{"compound": "wurtzite InP", "space_group": "P63mc", "method": "PBEsol", "elastic constant C33 [GPa]": 129.3, "elastic constant C44 [GPa]": 26.33, "Poisson's ratio (Hill average)": 0.295, "Vickers hardness (empirical estimate) [GPa]": 4.768, "longitudinal speed of sound in a polycrystal [km/s]": 4.772, "transverse speed of sound in a polycrystal [km/s]": 2.575, "experiment": "InP (F-43m): Poisson's ratio 0.36, microindentation hardness 4.1 GPa, longitudinal speed of sound 5.13 km/s; InP (zincblende, F-43m): transverse speed of sound 3.1 km/s (300 K)"}
{"compound": "AlGaP2", "space_group": "R3m", "method": "PBEsol on HSE06 bands + spin-orbit coupling", "electron mobility at 300 K (mean over directions) [cm²/(V s)]": 309.2, "electron mobility at 300 K (in the basal plane) [cm²/(V s)]": 284.4, "electron mobility at 300 K (along c) [cm²/(V s)]": 358.8, "hole mobility at 300 K (mean over directions) [cm²/(V s)]": 146.4, "hole mobility at 300 K (in the basal plane) [cm²/(V s)]": 159.3, "hole mobility at 300 K (along c) [cm²/(V s)]": 120.6}
{"compound": "ordered Sn0.5Si0.5O2", "space_group": "No. 65", "method": "PBEsol", "electron effective mass [m_e]": 0.27}
{"compound": "cubic SrF2", "space_group": "No. 225", "method": "PBEsol", "remark": "without LO-TO splitting", "highest zone-center phonon [cm-1]": 284, "experiment": "highest zone-centre phonon 383 cm⁻¹ (fluorite, 300 K)"}
{"compound": "SiC", "space_group": "P3m1", "system": "-1% uniaxial strain along [1-100]", "method": "GFN1-xTB (tight binding)", "calculated band gap [eV]": 1.1, "experiment": "unstrained SiC (hexagonal, P63mc): band gap 3.26 eV"}
{"compound": "Ti2Cd", "space_group": "No. 139", "method": "r2SCAN", "calculated band gap [eV]": 0.0}
{"compound": "GaAlAs2", "space_group": "P3m1", "method": "PBEsol", "lattice constant a [Å]": 4.011, "lattice constant c [Å]": 6.600, "density [g/cm³]": 4.452, "mean distance to the nearest neighbour [Å]": 2.460, "shortest distance from As to its first shell of neighbours [Å]": 2.455, "longest distance from As to its first shell of neighbours [Å]": 2.471}
{"compound": "hcp Re", "space_group": "P63/mmc", "system": "+2.4% biaxial strain in the (0001) plane, other dimensions held", "method": "EAM (force field)", "remark": "without LO-TO splitting", "highest zone-center phonon [cm-1]": 240}
{"compound": "AlB2-type NbB2", "space_group": "P6/mmm", "system": "at 6 GPa", "method": "PET-OMAD-S (machine-learned potential)", "elastic constant C44 [GPa]": 236.7, "Poisson's ratio (Hill average)": 0.190, "longitudinal speed of sound in a polycrystal [km/s]": 8.634, "transverse speed of sound in a polycrystal [km/s]": 5.343, "elastic Debye temperature [K]": 846.6, "experiment": "NbB2 (P6/mmm) at ambient pressure: Debye temperature 606 K (calorimetric, low-temperature heat capacity)"}
{"compound": "TiMoN2", "space_group": "No. 187", "system": "at the lattice parameters of HfMoN2", "method": "r2SCAN", "density of states within about 0.2 eV of the Fermi level [states/eV per atom]": 0.602, "mean Fermi velocity [10⁵ m/s]": 2.121, "Drude plasma energy (mean over directions) [eV]": 2.969, "Drude plasma energy (in the basal plane) [eV]": 3.099, "Drude plasma energy (along c) [eV]": 2.690, "resistivity times mean free path, ρλ (mean over directions) [10⁻¹⁶ Ω m²]": 12.38}
{"compound": "fluorite-type NiSi2", "system": "shear strain of +3% between the [001] and [110] directions", "method": "GFN1-xTB (tight binding)", "lowest optical phonon at the zone centre (negative if imaginary) [cm⁻¹]": 166.7}
{"compound": "ZrScCo4Si4", "space_group": "No. 65", "method": "PBEsol", "longitudinal speed of sound in a polycrystal [km/s]": 7.338, "transverse speed of sound in a polycrystal [km/s]": 4.184, "elastic Debye temperature [K]": 585.9}
{"compound": "sphalerite ZnTe", "system": "biaxially strained by -2.4% in the (001) plane", "method": "LDA", "hole mass (harmonic mean over directions) [m_e]": 0.171, "experiment": "unstrained ZnTe (zincblende, F-43m): hole mass 0.65 m_e (300 K)"}
{"compound": "Hf3BPb", "space_group": "No. 221", "method": "PBEsol", "Poisson's ratio (Hill average)": 0.264, "longitudinal speed of sound in a polycrystal [km/s]": 4.146, "transverse speed of sound in a polycrystal [km/s]": 2.349, "elastic Debye temperature [K]": 291.1}
{"compound": "wurtzite BN", "method": "r2SCAN+rVV10", "volume [Å³/atom]": 6, "experiment": "BN (F-43m): volume 5.91 Å³/atom (diffraction)"}
{"compound": "Au2PdIn", "space_group": "No. 156", "method": "LDA", "formation energy [eV/atom]": -0.1}
{"compound": "Rh4AlZn3", "space_group": "No. 229", "method": "WC", "calculated band gap [eV]": 0.0}
{"compound": "zinc-blende BeS", "space_group": "No. 216", "system": "uniaxially strained by -3% along [111]", "method": "MS2", "energy relative to the unstrained cell [meV/atom]": 8.857, "uniaxial stress, positive in tension [GPa]": -6.608}
{"compound": "ZrIr3", "space_group": "P63/mmc", "method": "PBEsol", "density [g/cm³]": 18.10, "mean distance to the nearest neighbour [Å]": 2.738, "lattice constant a [Å]": 5.601, "lattice constant c [Å]": 4.511, "mean distance from the Ir site to its 12 nearest neighbours [Å]": 2.783}
{"compound": "Be2C", "space_group": "No. 225", "system": "biaxially strained by -0.8% in the (001) plane", "method": "PET-OMAD-S (machine-learned potential)", "energy relative to the unstrained cell [meV/atom]": 1.525, "mean in-plane stress, positive in tension [GPa]": -4.650}
{"compound": "ZrTi2B6", "space_group": "No. 166", "method": "PET-OMAD-S (machine-learned potential)", "formation energy [eV/atom]": -1.1}
{"compound": "MgSb2", "space_group": "No. 140", "method": "MACE-MPA-0 (machine-learned potential)", "remark": "without LO-TO splitting", "highest zone-center phonon [cm-1]": 231}
{"compound": "YScIn2N4", "space_group": "No. 119", "method": "optB88-vdW", "remark": "doubtful", "hole mass (harmonic mean over directions) [m_e]": 0.832}
{"compound": "zinc-blende ZnSe", "space_group": "F-43m", "system": "at 0.5 GPa", "method": "PBEsol", "mean lattice thermal conductivity at 300 K [W/(m K)]": 20.34, "mean lattice thermal conductivity at 300 K with a single isotope of each element [W/(m K)]": 21.40, "experiment": "ZnSe (F-43m) at ambient pressure: thermal conductivity 0.19 W/(cm K), or 19 W/(m K) (300 K, lattice part)"}